## CoP₂O₆ [P3̄1m, trigonal]
r2SCAN meta-GGA results
remark: not the ground state
volume: 8.6 Å³ per atom
experiment: CoP2O6 (C2/c): volume 11.84 Å³/atom (diffraction)

## CaPd₂Sb [R3̄m, rhombohedral]
r2SCAN meta-GGA results
volume: 21.6 Å³ per atom

## Sr₂CuO₄ [I4/mmm, tetragonal]
optB86b-vdW results
volume: 13.1 Å³ per atom

## CuAlSnSe₄ [I4̄, tetragonal], +1% isotropic strain within the (001) plane
r2SCAN meta-GGA results
volume: 25.4 Å³ per atom

## GaAlWO₆ [P3̄1c, trigonal]
BEEF-vdW results
volume: 10.3 Å³ per atom

## NaAlSi [P6̄m2, hexagonal]
PET-MAD-S 1.6 (machine-learned potential) results
volume: 23.3 Å³ per atom
experiment: NaAlSi (P4/nmm): volume 21.03 Å³/atom (diffraction)

## WRh [Pmma], +1.2% biaxial strain in the (010) plane
r2SCAN+SOC results
volume: 14.9 Å³ per atom

## Sc₂SiGeO₇ [Cm, monoclinic]
DFT (PBEsol) results
volume: 11.9 Å³ per atom

## Sc₄PdAg [Cmmm, orthorhombic]
r2SCAN+SOC results
volume: 21.3 Å³ per atom

## Co₂RhNi₃Zn₆ [Immm, orthorhombic]
DFT (PBEsol) results
volume: 11.7 Å³ per atom

## CaZrHf₂O₇ [C2, monoclinic], -1% isotropic strain within the (001) plane
DFT (PBEsol) results
volume: 15.1 Å³ per atom

## Sb₃AlPAs₃ [R3m, rhombohedral]
TM results
remark: doubtful: it relaxed to a cell whose proportions differ from the given one's by over 8%
volume: 31.1 Å³ per atom

## SiSe₂ [Ibam, orthorhombic]
r2SCAN+D3(BJ) results
remark: doubtful: it relaxed to a cell whose proportions differ from the given one's by over 8%
volume: 28.0 Å³ per atom
experiment: volume 28.28 Å³/atom (diffraction)

## ordered HgS₀.₂Se₀.₈ [I4/mmm, tetragonal]
r2SCAN meta-GGA results
volume: 23.3 Å³ per atom

## Ta4CoSi [I422], -0.8% uniaxial strain along [110]
r2SCAN+rVV10 results
volume: 15.5 Å³ per atom

## Rb₂Ra₂S₃ [C2/m, monoclinic]
HSE06 hybrid DFT results
volume: 43.3 Å³ per atom

## Cd₂ZnSeTe₂ [Cm, monoclinic]
Stillinger-Weber (force field) results
volume: 29.9 Å³ per atom

## ordered Ga₀.₂₅Al₀.₇₅N [P3m1, trigonal], at 20 GPa
DFT (PBEsol) results
volume: 9.8 Å³ per atom

## WC-type ZrTe
DFT-LDA results
volume: 23.0 Å³ per atom
experiment: volume 23.68 Å³/atom (diffraction)

## ScBrI₂ [C2/m, monoclinic]
rVV10 results
volume: 35.1 Å³ per atom

## Ca₂Au₂CoNiP₄ [C222, orthorhombic]
PET-OMat-S (machine-learned potential) results
volume: 16.6 Å³ per atom

## PbZn₃SSe₃ [Cm, monoclinic]
r2SCAN meta-GGA results
volume: 24.6 Å³ per atom

## Ca6HfO8 [Fm-3m]
DFT (PBEsol) results
volume: 14.2 Å³ per atom

## ordered In₀.₂Ga₀.₈N [R3m, rhombohedral]
PET-OMat-S (machine-learned potential) results
volume: 12.6 Å³ per atom

## BaMg₂Zn₂ [Cmmm, orthorhombic]
HSE06 hybrid DFT results
volume: 26.3 Å³ per atom

## Ta₃Mg [P4/mmm, tetragonal]
r2SCAN meta-GGA results
volume: 18.6 Å³ per atom

## InAl3Ga2N6 [Cm]
PET-OMAD-S+D3(BJ) (machine-learned potential) results
volume: 11.3 Å³ per atom

## TaP [R3m, rhombohedral]
HSE06 hybrid DFT results
volume: 15.8 Å³ per atom

## Al₃B₂As₅ [Imm2, orthorhombic]
BEEF-vdW results
volume: 19.6 Å³ per atom

## epsilon-Ag3Sn [Pmmn], +1% biaxial strain in the (001) plane
r2SCAN meta-GGA results
volume: 19.0 Å³ per atom
experiment: unstrained Ag3Sn (Pmmn): volume 18.49 Å³/atom (diffraction)

## KMgCuS₂ [P2/c, monoclinic], at 4.5 GPa
DFT (PBEsol) results
volume: 19.8 Å³ per atom

## Y₂InN [R3̄m, rhombohedral]
r2SCAN meta-GGA results
volume: 21.1 Å³ per atom